Q: What does r²SCAN give for Zr$_{7}$Cr in #65?
A: The crystallographic density D$_{x}$ is 6.603 g/cm^3, the mean nearest-neighbor separation is 2.913 Å, the a is 7.416 Å, the cell length b is 14.02 Å, the unit cell dimension c is 3.340 Å and the average distance from the Zr site to its first coordination shell is 3.274 Å.

Q: What does r²SCAN give for ZrRhPdCu in Pmmm?
A: The density of states within about 0.2 eV of the Fermi energy is 0.209 states/eV per atom and the average Fermi velocity is 3.982 10⁵ m/s.

Task: estimate the HSE06 result for TiIrCuAl$_{6}$ in #99.
Answer: density of states within about 0.2 eV of the Fermi energy 0.314 states/eV per atom

Task: estimate the LDA result for Ti2V2W3 in R-3m.
Answer: volume 14.6 Å^3/atom

Experimentally, VS2 (P-3m1) has a highest zone-centre phonon of 390 cm⁻¹ (powder, 5 K, far-infrared absorption in a CsI pellet).
Task: estimate the HSE06+D3(BJ) result for VS$_{2}$ in #194 (remark: without LO-TO splitting).
Answer: highest phonon wavenumber at q = 0 (without LO–TO splitting) 479 cm^-1

Q: What does MS-B86bl give for IrRh in #141?
A: The volume is 13.8 Å^3/atom.

Q: What does SCAN+rVV10 give for Al$_{6}$P$_{5}$As in #115?
A: The heat of formation is -0.71 eV atom⁻¹.

Task: estimate the LDA result for SnPt$_{3}$Ge$_{2}$ in #191.
Answer: lowest zone-centre optic mode frequency (negative when imaginary) -39.21 cm^-1

Task: estimate the optB86b-vdW result for BeCN2 in I-4m2.
Answer: conduction-band effective mass 0.77 mₑ

Q: What does GFN1-xTB (tight binding) give for W4S3Se5 in P3m1 (-1.2% biaxial strain in the (0001) plane) (remark: doubtful: it relaxed to a cell whose proportions differ from the given one's by over 8%; without LO-TO splitting)?
A: The highest phonon wavenumber at q = 0 (without LO–TO splitting) is 423 cm^-1.

Task: estimate the r²SCAN+rVV10 result for Ba$_{2}$ZrSnO$_{6}$ in #87.
Answer: volume 14.3 Å^3/atom

Task: estimate the rigid-ion Morse (force field) result for Zn$_{2}$SnSiO$_{6}$ in #146.
Answer: lowest zone-centre optic mode frequency (negative when imaginary) 135.0 cm^-1